Calculated properties

## SrCaNCl (space group R3m), +3.6% biaxial strain in the (0001) plane, other dimensions held
PBE results
remark: without LO-TO splitting
highest Γ-point phonon frequency: 362 cm-1

## PdRu3 (space group Pm-3m)
PET-OMat-S (machine-learned potential) results
lowest zone-centre optic mode frequency (negative when imaginary): 90.97 cm-1

## Ti4MoC5 (space group R-3m)
PBEsol results
density of electronic states g(E) within roughly 0.2 eV on either side of the Fermi level: 0.259 states/eV per atom

## TiSiC2 (space group P3m1), P3m1 order with 38% unlike pairs
PBEsol results
theoretical VBM–CBM gap: 0.80 eV

## rock-salt titanium monocarbide (space group Fm-3m), +2% biaxial strain in the (111) plane
PET-OMat-S (machine-learned potential) results
volume: 10.5 Å³ per atom
experiment: unstrained TiC (Fm-3m): volume = 10.13 Å³/atom (diffraction)

## Pb2FeNbO6 (space group P4/mmm)
SevenNet-l3i5 (machine-learned potential) results
volume: 13.3 Å³ per atom

## CaZrCo10 (space group P6/mmm)
r2SCAN results
net magnetization: 1.32 Bohr magnetons per atom

## Sc2MgCdAl2O8 (space group Pm), on the lattice of Sc2MgCdGa2O8
PBEsol results
directional harmonic mean hole mass ⟨1/m_h*⟩⁻¹: 1.642 m_0

## ordered W0.5Mo0.5S1.5Se0.5 (space group P3m1), +2.25% shear strain between [1-100] and [11-20]
PET-OMAD-S+D3(BJ) (machine-learned potential) results
elastic strain energy: 2.288 meV/atom
shear stress τ: 1.951 GPa

## Sr3MgNb2O9 (space group P-3m1), +1% uniaxial strain along [11-20]
RPBE results
remark: doubtful
directional harmonic mean hole mass ⟨1/m_h*⟩⁻¹: 1.303 m_0

## TiNbGe4 (space group F222)
PBE results
volume: 16.3 Å³ per atom

## MgCoO2 (space group Pmn21)
MACE-MPA-0 (machine-learned potential) results
remark: not the ground state
arithmetic mean of the Voigt and Reuss shear moduli: 47.34 GPa
VRH Young's modulus: 126.5 GPa

## AlCu (space group P4/nmm)
PBEsol results
density of electronic states g(E) within roughly 0.2 eV on either side of the Fermi level: 0.240 states/eV per atom
Fermi velocity averaged over the Fermi surface: 8.831 10⁵ m/s

## Sr2MnFeO6 (space group P4/mmm), +2.25% shear strain between [110] and [001]
r2SCAN+rVV10 results
density of electronic states g(E) within roughly 0.2 eV on either side of the Fermi level: 0.091 states/eV per atom
electron spin polarization in an energy window around E_F: 64.11 %
maximum atom-resolved spin moment: 3.278 Bohr magnetons

## GaAl2PAs2 (space group P3m1), at 1 GPa
PBEsol results
unit-cell edge length a: 3.947 Å
lattice parameter c: 9.657 Å
density: 3.881 g/cm^3
average nearest-neighbour interatomic distance: 2.401 Å
shortest Ga–X distance (X in the first shell): 2.427 Å
distance from gallium to the furthest atom in its first coordination sphere: 2.437 Å

## RuWCN (space group Pmm2), on the lattice of TaWCN
PBE results
density of electronic states g(E) within roughly 0.2 eV on either side of the Fermi level: 0.896 states/eV per atom
Fermi velocity averaged over the Fermi surface: 2.723 10⁵ m/s

## α-quartz SiO2 (space group P3121), +2% biaxial strain in the (0001) plane
non-SCC DFTB (tight binding) results
elastic strain energy: 2.231 meV/atom
average in-plane stress (tensile positive): 1.399 GPa

## Si5Ge2Sn3 (space group Cm), +1% biaxial strain in the (001) plane
GFN1-xTB (tight binding) results
elastic strain energy: 1.531 meV/atom
average in-plane stress (tensile positive): 0.994 GPa

## Sc5InN6 (space group P2/m), +2% uniaxial strain along [010], other dimensions held
MACE-MPA-0 (machine-learned potential) results
lowest zone-centre optic mode frequency (negative when imaginary): 112.9 cm-1

## wurtzite gallium(III) arsenide, +2.25% shear strain between [11-20] and [1-100]
HSE06@PBE results
theoretical VBM–CBM gap: 1.14 eV
experiment: unstrained GaAs (F-43m): band gap = 1.42 eV (300 K, bulk)

## ordered In0.5Al0.5ScO3 (space group R3)
PBE results
remark: doubtful: it includes the strain energy of another functional's geometry
enthalpy of formation: -2.84 eV per atom

## ordered Hg0.5Zn0.5Se0.5Te0.5 (space group R3m)
HSE06 results
theoretical VBM–CBM gap: 0.64 eV

## ordered Ge1.5Si1.5N4 (space group Imm2), -2% biaxial strain in the (001) plane
GLLB-SC results
CBM effective mass: 0.38 m_0

## HfNbSi4 (space group F222)
PET-OMAD-S (machine-learned potential) results
lowest zone-centre optic mode frequency (negative when imaginary): 142.4 cm-1